Simulation summary

Within r2SCAN+rVV10, Pb2ZrTiO6 (P4/mmm, no. 123) (pressurized to 5 GPa) is found to have a volume per atom of 12.8 Å3/atom. PbF2 (Fm-3m) (started as Aea2) was studied in DFT (PBEsol), where its volume per atom equals 17.1 Å3/atom. In experiments on it, the volume is 17.46 Å³/atom (diffraction). CaF2-type NiSi2 was studied in PET-OMAD-S (machine-learned potential), where its volume per atom equals 13.1 Å3/atom. Experimentally, it has a volume of 13.17 Å³/atom (diffraction). Within GFN1-xTB (tight binding), SnGe (F-43m, no. 216) is found to have a volume per atom of 28.3 Å3/atom. Within PBEsol+D3, Zn2SeTe (Pmn2_1, no. 31) is found to have a volume per atom of 25.1 Å3/atom. Within PET-OMat-S (machine-learned potential), NaFeAs (P4/nmm, no. 129) ([001] axis strained uniaxially by +2%) is found to have a volume per atom of 18.3 Å3/atom. TaNb2WC4 (Pmm2, no. 25) ((001)-plane biaxial strain: +3%) was studied in MACE-MPA-0 (machine-learned potential), where its volume per atom equals 11.7 Å3/atom. Within r2SCAN meta-GGA, RbAgF3 (Pm-3m, no. 221) (initial space group I4/mcm) is found to have a volume per atom of 16.5 Å3/atom. Experimentally, RbAgF3 (I4/mcm) has a volume of 16.94 Å³/atom (diffraction). Within DFT (PBE), ScInN2 (P4/mmm, no. 123) is found to have a volume per atom of 12.3 Å3/atom. Within SevenNet-l3i5 (machine-learned potential), HfNbAlC (P-3m1) is found to have a volume per atom of 15.8 Å3/atom. PbSrHf2O6 (P4/mmm) was studied in SevenNet-0 (machine-learned potential), where its volume per atom equals 14.3 Å3/atom. Hf2ZrTiO8 (Amm2) was studied in MACE-MPA-0 (machine-learned potential), where its volume per atom equals 11.2 Å3/atom.